Computed values

Within HSE06, GaAl2P2Sb (I-4m2) (P = 4 GPa) is found to have a theoretical smallest direct gap of 1.715 eV.
rubidium hexafluorotungstate(V) (RbWF6) (R-3) was studied in PBEsol, where its bulk modulus equals 10 GPa.
HfTiV4 (F-43m) was studied in PBEsol, where its volume equals 15.0 Å3/atom.
CuNbO3 (C2/m) (+1.6% (001) biaxial strain) was studied in r2SCAN (remark: doubtful), where its static ε_r equals 18.2.
Na3ScP2O8 (C2/m) was studied in r2SCAN (remark: without LO-TO splitting), where its ω_max(Γ) equals 1180 cm-1.
Within PET-OMAD-S (machine-learned potential), BaSrMg4Ag6 (P6/mmm) (+3% biaxial strain in the (10-10) plane) is found to have an E_strain of 9.345 meV per atom and an avg. in-plane stress (+ = tension) of 2.152 GPa.
Within HISS, Li2PtGa (F-43m) is found to have a volume of 13.6 Å3/atom. As measured, it has a volume of 13.97 Å³/atom (diffraction).
Within r2SCAN, CoGa2 (P4/mmm) is found to have a ρ(300 K) of 9.4 μΩ·cm.
TaTiMo4 (P-3m1) was studied in AM05, where its density of states N(E) averaged over approximately E_F ± 0.2 eV equals 0.754 states/eV per atom.
Li3PS4 (P-43m) was studied in LDA, where its volume equals 24.7 Å3/atom.
YCoAl2 (Cmcm) was studied in SevenNet-l3i5 (machine-learned potential), where its volume equals 17.8 Å3/atom.
Within HSE06, HfCo2Ga (Fm-3m) (remark: doubtful) is found to have a lowest optical phonon frequency at Γ (imaginary shown as negative) of 164.8 cm-1.
Ni3S2 (R32) was studied in MACE-MPA-0 (machine-learned potential), where its E_form equals -0.36 eV/atom. As measured, it has a formation enthalpy of -48.5 kcal/mol (heazlewoodite).
Within r2SCAN, Nb11Fe (Immm) is found to have a lowest optical phonon frequency at Γ (imaginary shown as negative) of 98.70 cm-1.
Ca4Ru (Pm-3m) was studied in LDA, where its lowest optical phonon frequency at Γ (imaginary shown as negative) equals 43.06 cm-1.
SnGeSi6 (R3m) was studied in HSE06, where its theoretical smallest direct gap equals 0.758 eV.